We ran DFT-PBEsol on a Sn atom occupying an As lattice site (next to 4 Ga) in Ga5AlP3As3 [P1] (1 in 9) and found that its lattice constant a is 3.925 Å, its cell parameter along the b axis is 7.913 Å, its c is 8.845 Å, its ⟨d_NN⟩ (dopant site, 4-fold coordination) is 2.554 Å and its change in average atomic volume is 1.370 %.
When a Sn atom occupying a Ga lattice site in calcite-type GaBO3 (1 in 8) is calculated with DFT-r2SCAN, the lattice constant a is 4.617 Å, the c is 14.51 Å, the ⟨d_NN⟩ (dopant site, 6-fold coordination) is 2.196 Å and the change in average atomic volume is 4.211 %.
We ran DFT-PBEsol on LiMnVO4 [Cmcm] (remark: not the ground state) and found that its lattice constant a is 5.711 Å, its cell parameter along the b axis is 8.540 Å, its c is 6.264 Å, its density ρ is 3.844 g/cc, its mean nearest-neighbour distance is 1.799 Å and its mean interatomic distance between manganese and its 6 nearest neighbouring atoms is 2.117 Å. Experimentally, it has a = 5.764, b = 8.742, c = 6.363 Å (297 K, diffraction, on the paper's own axes).
When a Sb atom occupying a Se lattice site (site 6 of 6) in SnPt3S2Se6 [P3m1] (1 in 24) is calculated with r²SCAN+D3(BJ), the lattice constant a is 3.723 Å, the c is 21.48 Å, the ⟨d_NN⟩ (dopant site, 3-fold coordination) is 2.639 Å and the change in average atomic volume is -0.594 %.
We ran DFT-PBEsol on InAlS3 [R32] and found that its lattice constant a is 6.315 Å and its c is 16.88 Å.
We ran DFT-PBEsol on TlAlSSe [R3m] and found that its lattice constant a is 3.653 Å, its c is 22.57 Å, its density ρ is 6.540 g/cc, its mean nearest-neighbour distance is 2.667 Å and its minimum nearest-neighbour distance is 2.459 Å.
We ran DFT-r2SCAN on a N atom occupying an O lattice site (site 3 of 3) in CdMg4O5 [I-4m2] (20% N) and found that its lattice constant a is 3.237 Å, its c is 24.82 Å, its ⟨d_NN⟩ (dopant site, 4-fold coordination) is 2.100 Å and its change in average atomic volume is 2.784 %.
When HfW3Al2C2 [P3m1] is calculated with DFT (LDA), the lattice constant a is 3.035 Å and the c is 13.56 Å.